First-principles data

revTPSS predicts that B1 N2 Na3 in P21/c, No. 14 (+0.8% (100) biaxial strain) has an electron band mass of 0.44 mₑ.
MACE-MPA-0 (machine-learned potential) gives As3 Ga1 In2 in Imm2, No. 44 a V/N of 27.7 Å³/atom.
DFT (PBE) predicts that zinc-blende CdSe in F-43m, No. 216 (+1.5% uniaxial strain parallel to [001]) has a calculated density of 5.315 g/cm^3, an average nearest-neighbor distance ⟨d_NN⟩ of 2.688 angstrom, a distance from cadmium to the closest atom in its first coordination shell of 2.688 angstrom, a first-shell Cd bond distance (max.) of 2.688 angstrom and an average lateral strain of -0.611 %. Measurements on unstrained CdSe (zincblende, F-43m) find a density of 5.74 g/cm³ (300 K).
DFT (PBE) gives monoclinic AlNbO4 (-3% (001) biaxial strain) a first-shell Al bond distance (max.) of 2.055 angstrom and a perpendicular strain ε_⊥ along the (001) normal of 2.220 %.
revPBE predicts that Ge1 Hf1 O4 in Cmmm, No. 65 has a formation enthalpy of -2.38 eV/atom.
GFN1-xTB (tight binding) gives As4 Ga5 N1 in R3m, No. 160 (remark: without LO-TO splitting) an ω_max(Γ) of 433 cm⁻¹.
r2SCAN meta-GGA gives ordered Sn0.5Si0.5O2 in Pc, No. 7 (+2% (001) biaxial strain) a V/N of 16.2 Å³/atom.
MACE-MPA-0 (machine-learned potential) predicts that Hf4ZrC4P in R3m has a V/N of 13.6 Å³/atom.
rev-vdW-DF2 predicts that δ-TiH2 in Fm-3m, No. 225 has a V/N of 7.2 Å³/atom. Experimentally, it has a volume of 7.25 Å³/atom (diffraction).
PET-OMat-S (machine-learned potential) predicts that Ag2 Cu4 Ni1 in I4mm, No. 107 (under an applied pressure of 8 GPa) has a V/N of 12.6 Å³/atom.
DFT (PBE) predicts that Cu in Fm-3m, No. 225 has a V/N of 12.2 Å³/atom. When it is measured, the volume is 11.81 Å³/atom (diffraction).
DFT (PBEsol) predicts that Ru2P in Pnma has a V/N of 12.9 Å³/atom. Measurements on it find a volume of 13.09 Å³/atom (diffraction).
DFT (PBEsol) predicts that Co1 Cu1 O6 Sr2 in P4/mmm, No. 123 has a lattice parameter a of 3.812 angstrom, a lattice constant c of 7.596 angstrom, a calculated density of 5.923 g/cm^3, an average nearest-neighbor distance ⟨d_NN⟩ of 2.032 angstrom, a distance from copper to the closest atom in its first coordination shell of 1.906 angstrom and a first-shell Cu bond distance (max.) of 1.976 angstrom.
PBE+D3(BJ) predicts that Re1 S1 Te1 in R3m, No. 160 has a density of states within about 0.2 eV of the Fermi energy of 0.599 states/eV per atom and an avg. Fermi velocity v_F of 4.196 10⁵ m/s.
DFT (PBEsol) predicts that delta-H4NBr has a lattice parameter a of 3.959 angstrom, a calculated density of 2.620 g/cm^3 and an average nearest-neighbor distance ⟨d_NN⟩ of 1.270 angstrom. In the lab, H4NBr (P-43m) shows a = 4 Å (diffraction). In the lab, H4NBr (solid, Pm-3m) shows a density of 2.4314 g/cm³ (single crystal, 300 K).
GFN1-xTB (tight binding) gives S1 Se3 Ti1 W1 in P3m1, No. 156 a wavenumber of the lowest-lying optical phonon at the Brillouin zone centre (negative if imaginary) of 11.12 cm⁻¹.
DFT (PBEsol) gives Cu1 Ni2 in I4/mmm, No. 139 (-1% (001) biaxial strain) a V/N of 10.6 Å³/atom.
DFT (PBE) predicts that Al1 Ga1 N1 P1 in R3m, No. 160 (under an applied pressure of 2.5 GPa) has a lattice parameter a of 3.517 angstrom, a lattice constant c of 17.45 angstrom, a calculated density of 3.778 g/cm^3, an average nearest-neighbor distance ⟨d_NN⟩ of 2.037 angstrom, a distance from gallium to the closest atom in its first coordination shell of 2.113 angstrom and a first-shell Ga bond distance (max.) of 2.337 angstrom.
DFT (PBE) predicts that Sr3BAsO3 in P63/mmc (on the lattice of Ba3BAsO3) has a theoretical direct band gap of 1.342 eV.
RPBE predicts that ordered NiPtGe0.5Si1.5 in Pm, No. 6 (-0.8% uniaxial strain parallel to [010]) has a V/N of 14.5 Å³/atom.
PET-MAD-S 1.6 (machine-learned potential) gives B2 AuZn (+2% biaxial strain parallel to (001), zero out-of-plane strain) a strain-induced change in total energy of 7.165 meV/atom and an average in-plane normal stress (+ tensile, − compressive) of 3.490 GPa.
HSEsol predicts that Bi1 Sb1 Te3 in R3m, No. 160 (under an applied pressure of 3 GPa) has a theoretical bandgap of 0.18 eV.
DFT-LDA gives Fe3 Mn1 in P4/mmm, No. 123 a formation enthalpy of 0.05 eV/atom.
HSE06 hybrid DFT predicts that Ba3 Hf1 O9 Ti2 in P4/mmm, No. 123 (+2.25% shear deformation between [100] and [001]) has a theoretical bandgap of 3.11 eV.
MACE-MPA-0 (machine-learned potential) gives C2 Fe1 Mn1 O6 in R-3, No. 148 a V/N of 10.6 Å³/atom.
DFT (PBEsol) gives Ba1 Hf1 O6 Pb1 Sr1 in Pmm2, No. 25 a V/N of 14.7 Å³/atom.
PET-OMat-S (machine-learned potential) predicts that Pb1 Pd2 V1 in Fm-3m, No. 225 (remark: not the ground state; without LO-TO splitting) has an ω_max(Γ) of 144 cm⁻¹.
DFT (PBE) predicts that hexagonal perovskite BaVS3 has a V/N of 22.4 Å³/atom. In the lab, it shows a volume of 21.97 Å³/atom (diffraction).
LDA (VWN) predicts that Al2 La1 Pr1 Si2 in Imm2, No. 44 has a magnetic moment of 0.38 μB/atom.
PET-MAD-S 1.6 (machine-learned potential) predicts that Ag3 Cu3 Sn2 in Pm, No. 6 (+1.6% (001) biaxial strain) has a strain-induced change in total energy of 1.383 meV/atom and an average in-plane normal stress (+ tensile, − compressive) of 0.943 GPa.
DFT (PBE) predicts that Al3 Co3 Ni2 in P4mm, No. 99 has a magnetic moment of 0.42 μB/atom.
DFT (PBE) predicts that ordered AlIn0.5Ga0.5O3 in P-3m1, No. 164 (-0.8% (0001) biaxial strain) has a perpendicular strain ε_⊥ along the (0001) normal of 0.573 %.